{"compound": "orthorhombic Ga₃Al₂P₃Sb₂", "space_group": "Imm2, no. 44", "system": "biaxially strained by -3% in the (001) plane, cell otherwise fixed", "method": "PBE0", "calculated VBM–CBM gap [eV]": 1.38}
{"compound": "rhombohedral In₂Al₃AsSb₄", "space_group": "R3m, no. 160", "method": "MGGAC", "conduction-band effective mass [m0]": 0.19}
{"compound": "trigonal Cd₄S₂SeTe", "space_group": "P3m1, no. 156", "method": "DFT-HSE06", "conduction-band effective mass [m0]": 0.13}
{"compound": "orthorhombic sulfur", "space_group": "Cmme, no. 67", "method": "PET-OMAD-S+D3(BJ) (machine-learned potential)", "atomic volume [Å^3/atom]": 20.6, "measured": "S (Fddd): volume = 26.15 Å³/atom (293 K, diffraction)"}
{"compound": "monoclinic ZnC₂N₂S₂", "space_group": "C2/m, no. 12", "method": "vdW-DF-C09", "conduction-band effective mass [m0]": 1.08}
{"compound": "hexagonal Y₃NiGa₃Si₂", "space_group": "P6̄2m, no. 189", "method": "DFT-HSE06", "formation energy [eV/atom]": -0.77}
{"compound": "monoclinic ordered WSe₀.₂₅Te₁.₇₅", "space_group": "Cm, no. 8", "system": "under uniaxial strain of -1.6% in the [001] direction", "method": "r2SCAN+rVV10", "remark": "without LO-TO splitting", "highest-frequency Γ mode without LO–TO splitting [cm^-1]": 266}
{"compound": "cubic Na₂CaZnF₆", "space_group": "Fm3̄m, no. 225", "method": "DFT-HSE06", "calculated VBM–CBM gap [eV]": 6.50}